First-principles data

compound; symmetry; case; expt.; functional; cell volume per atom [Å^3/atom]
cubic MgY3C; Pm-3m; -; -; SCAN+rVV10; 24.6
monoclinic ordered Zn0.5Cd0.25Hg0.25S0.75Se0.25; Pm; -1.2% biaxial strain in the (001) plane; -; GGA-PBEsol; 22.4
rhombohedral SrCP2; R-3m; -; -; r²SCAN; 30.8
cubic TiNbMoRu; F-43m; -; -; SevenNet-l3i5 (machine-learned potential); 16.0
alpha-cristobalite SiO2; P41212; -; volume 14.40 Å³/atom (338 K, diffraction); PET-OMat-S (machine-learned potential); 15.3
tetragonal V6Zn2C; I4/mmm; -; -; GGA-PBEsol; 12.4
tetragonal Ti2Pt2NiCuAl2; P-4m2; -3% uniaxial strain along [001]; -; HSE; 14.0
rhombohedral NaIrSSe; R3m; -; -; PET-OMAD-S (machine-learned potential); 19.1
trigonal ordered Sc0.25In0.375Ga0.375N; P3m1; -; -; Hartree-Fock; 13.8
orthorhombic CsPSSe2; Immm; -; -; r²SCAN; 34.1
Ga3BAsSb2P; Pm; -; -; DFT-LDA; 21.4
AlTe; C2/m; -; -; r2SCAN+D3(BJ); 31.5
KIn2ClBr2; I4/mmm; -; -; GGA-PBEsol; 33.2
CsKRb2Li4Te4; I4mm; -; -; PET-OMat-S (machine-learned potential); 33.2
rhombohedral In7N3Sb4; R3; -; -; GGA-PBEsol; 24.2
WMoRuNi; Pmm2; -; -; GGA-PBEsol; 13.7
RbNiBiF6; P3; -; -; PBEsol0; 17.4
monoclinic ordered Cs0.25Rb0.25K0.5I; P2/m; -; -; DFT-LDA; 43.9
hexagonal LaIrSb; P63/mmc; -; -; PET-OMat-S (machine-learned potential); 25.2
BaMgAl; I4/mmm; -2% uniaxial strain along [110]; -; r²SCAN; 31.8
zincblende CuO; -; -; CuO (C2/c): volume 10.11 Å³/atom (diffraction); HISS; 11.0
α-B; R-3m; +0.75% uniaxial strain along [11-20]; unstrained B (R-3m): volume 7.32 Å³/atom (diffraction); PET-OMAD-S (machine-learned potential); 7.2
rocksalt ZrN; -; -2.4% uniaxial strain along [001]; unstrained ZrN (Fm-3m): volume 11.99 Å³/atom (diffraction); HSEsol; 11.5
orthorhombic Mg2ZnCo2O5; Imm2; -; -; r²SCAN; 11.8
orthorhombic Al3P2As; Pmn21; -; -; PET-OMAD-S (machine-learned potential); 21.2
trigonal BaMgCu2P2; P-3m1; +1% biaxial strain in the (11-20) plane; -; BEEF-vdW; 19.5
orthorhombic Ag2HgGeS2Se2; Fmm2; -; -; HSE12s; 25.0
tetragonal LiAgIn2Se4; I-4; -; -; MACE-MPA-0+D3(BJ) (machine-learned potential); 26.5
triclinic CuAgCdGeS3Se; P1; -; -; BEEF-vdW; 23.3
tetragonal GeSi5; I-4m2; -1.6% uniaxial strain along [001]; -; PET-OMat-S (machine-learned potential); 20.7
tetragonal Fe4Sn3; I4/mmm; -; -; r2SCAN+rVV10; 17.2
orthorhombic Ca3In2Ge; Cmmm; -; -; HSE; 27.3